Computed values

Hf2N2O (space group C2/c); r2SCAN meta-GGA; volume 12 Å³ per atom
ZrSi3O8 (space group #65); PET-OMat-S (machine-learned potential); volume 9 Å³ per atom
WC-type TaC (space group #187); DFT-LDA; volume 11 Å³ per atom; vs experimental value: TaC (Fm-3m): volume 11.04 Å³/atom (diffraction)
Li2F (space group #164); DFT (PBE); volume 12 Å³ per atom
Sr2GaTaO6 (space group #87); DFT-LDA; volume 12 Å³ per atom; vs experimental value: volume 12.27 Å³/atom (298 K, diffraction)
LaAgO2 (space group #187), -4.5% biaxial strain in the (0001) plane; DFT (PBE); volume 17 Å³ per atom
ScRuZn2 (space group Fm-3m); DFT (PBE); volume 16 Å³ per atom
GaAlNP (space group #156), +2% uniaxial strain along [0001]; DFT (PBEsol); volume 15 Å³ per atom